{"formula": "NaCrSi2O6", "sg": "C2/c", "xc": "SCAN", "calculated smallest direct band-gap energy E_g,dir [eV]": 3.40}
{"formula": "alpha-Bi₂Se₃", "xc": "r²SCAN0", "B_0 [GPa]": 26, "experimental value": "bulk modulus = 32.9 GPa (powder, equation-of-state fit)"}
{"formula": "Bi₄GeTe₇", "sg": "P3̄m1", "xc": "RPBE", "remark": "it relaxed far from the starting structure", "heat of formation [eV atom⁻¹]": -0.2, "experimental value": "formation enthalpy = -191 kJ/mol (quantitative DTA)"}
{"formula": "rock-salt CdO", "xc": "optB86b-vdW", "remark": "the same as its TO mode, since it is a metal in this method", "ν_LO(Γ) [cm⁻¹]": 254, "experimental value": "zone-centre LO phonon = 527 cm⁻¹ (cubic)"}
{"formula": "Fe2MnSi", "sg": "Fm-3m", "xc": "PET-OMat (a learned potential that was trained on PBE), at its own relaxed structure and not DFT's", "atomic volume [Å³ per atom]": 11, "experimental value": "volume = 10.92 Å³/atom (diffraction)"}
{"formula": "CsSbSe₂", "sg": "P2₁/c", "xc": "optB86b-vdW", "heat of formation [eV atom⁻¹]": -0.7}
{"formula": "Al2SiO4(OH)2", "sg": "Pnma", "xc": "rev-vdW-DF2", "length of lattice vector a [Å]": 9.015, "cell parameter along the b axis [Å]": 8.575, "c [Å]": 4.687}
{"formula": "corundum-type Mg4Ta2O9", "sg": "P-3c1", "xc": "optB86b-vdW", "calculated smallest direct band-gap energy E_g,dir [eV]": 4.27}
{"formula": "NaInSe₂", "sg": "R3̄m", "case": "on the r2SCAN structure", "xc": "G0W0@PBE", "calculated smallest direct band-gap energy E_g,dir [eV]": 2.18}
{"formula": "OsSe₂", "sg": "Pa3̄", "xc": "r²SCAN+rVV10", "cohesive energy E_coh [eV atom⁻¹]": 4.95, "experimental value": "cohesive energy = 4.42 eV per atom (heats of formation)"}
{"formula": "sillenite-type Bi₁₂SiO₂₀", "xc": "vdW-DF2", "heat of formation [eV atom⁻¹]": -1.5}
{"formula": "La₃Si₂", "sg": "P4/mbm", "xc": "vdW-DF2", "magnetic moment [μB/atom]": 0.0}
{"formula": "DyNiSb", "sg": "F-43m", "xc": "revPBE+D3", "length of lattice vector a [Å]": 6.238, "experimental value": "a = 6.298 Å (powder)"}
{"formula": "LiBa₄Ga₅Se₁₂", "sg": "P4̄2₁c", "xc": "DFT-PBE", "length of lattice vector a [Å]": 13.849, "c [Å]": 6.585, "experimental value": "a = 13.591, c = 6.515 Å (93 K, diffraction)"}
{"formula": "C15 LuRh2", "sg": "Fd-3m", "xc": "DFT-PBE", "magnetic moment [μB/atom]": 0.0}
{"formula": "beta-Ag₂MoO₄", "xc": "r²SCAN+D3", "remark": "D3 may have made this false", "highest Γ-point phonon frequency including LO-TO splitting [cm⁻¹]": 869}
{"formula": "OsTe₂", "sg": "Pa3̄", "case": "on the r2SCAN structure", "xc": "DFT-HSE06", "calculated smallest direct band-gap energy E_g,dir [eV]": 0.55}
{"formula": "ThO₂", "sg": "Fm3̄m", "xc": "HSE06+D3", "atomic volume [Å³ per atom]": 14, "experimental value": "volume = 14.57 Å³/atom (diffraction)"}
{"formula": "pyrite-type NiS2", "sg": "Pa-3", "xc": "r²SCAN+rVV10", "site-resolved spin magnetic moment of Ni [Bohr magnetons]": 1.29, "experimental value": "ordered moment = 1.2 μB (for Ni, at 1.5 K, by neutron diffraction, on a powder)"}
{"formula": "B1 YbAs", "xc": "r²SCAN-L", "heat of formation [eV atom⁻¹]": -1.3, "experimental value": "formation enthalpy = -61.8 kcal/mol (NaCl structure)"}
{"formula": "LiCu₃TiS₄", "sg": "P4̄3m", "xc": "vdW-DF2", "heat of formation [eV atom⁻¹]": -0.9}
{"formula": "zinc-blende GaAs", "sg": "F-43m", "xc": "RPBE", "atomic volume [Å³ per atom]": 24, "experimental value": "volume = 22.59 Å³/atom (diffraction)"}
{"formula": "zircon-type YVO₄", "xc": "revPBE+D3", "atomic volume [Å³ per atom]": 13, "experimental value": "volume = 13.28 Å³/atom (diffraction)"}
{"formula": "LiBaB₉O₁₅", "sg": "R3̄c", "xc": "DFT-r2SCAN", "length of lattice vector a [Å]": 11.019, "c [Å]": 17.066, "experimental value": "a = 10.982, c = 17.067 Å (diffraction)"}